Simulation summary

Ca2FeMo3O12 (I41/a, no. 88) by r2SCAN -> largest atomic moment 3.53 μB, magnetisation 0.00 T, lead of parallel spins over the best other order -4 meV per magnetic atom
AgIn5Te8 (P-42m, no. 111) by perturbation theory (r2SCAN) -> electronic permittivity, as AMSET was given it 9.4
CsAuGe2Cl6 (Pa-3, no. 205) by r2SCAN -> density 3.69 g/cm³, energy above competing phases -4 meV/atom, cohesive energy 3.15 eV/atom
Ba2Sr3P3H (C2/m, no. 12) by r2SCAN -> energy of formation -1.17 eV per atom
LaCdScO4 (Pnma, no. 62) by an independent-particle absorption spectrum (r2SCAN, shifted to HSE06's gap) (remark: by direct transitions alone, 0.17 eV above the indirect gap) -> photon energy at which absorption reaches 1 per μm 4.78 eV
TaOBr3 (I4/mmm) by r2SCAN -> shear modulus 4 GPa, Young's modulus 11 GPa
Pt5Ga3 (Cmmm, no. 65) by r2SCAN -> volume 14.9 Å³ per atom [experiment: volume 14.74 Å³/atom (diffraction)]
La3SiN4F (Pnma) by r2SCANh -> net moment 0.00 μB per atom
ZrNb2SnH6 (I4/mmm, no. 139), (001)-oriented surface by r2SCAN -> work function 5.00 eV
Sc3Ga4O10 (R-3m) by a learned potential, on a structure that the potential relaxed and DFT didn't -> volume by a learned potential, on a structure that it relaxed and DFT didn't 11.42 Å³ per atom, formation energy by a learned potential, on a structure that it relaxed and DFT didn't -2.865 eV per atom, energy above rivals by a learned potential, on a structure that it relaxed and DFT didn't 115 meV per atom
Tl2Sb2O(PO4)2 (P1, no. 1) by r2SCAN -> net moment 0.00 μB per atom
Pd3SnO8 (Pmn21, no. 31) by AMSET without the carriers' screening of phonons (r2SCAN's bands fitted to HSE06's, with spin-orbit coupling) -> share of polar phonons in the pure crystal's scattering of electrons at 900 K 77 %, ratio of the best axis's peak power factor with electrons at 900 K by AMSET to the worst axis's at that doping 184.3, peak power factor with electrons at 900 K by AMSET along the best axis 52.0 μW/(cm K²), conductivity with 10¹⁹ electrons per cm³ at 900 K by AMSET 4 S/cm, mobility with 10¹⁹ electrons per cm³ at 900 K by AMSET 3 cm²/(V s)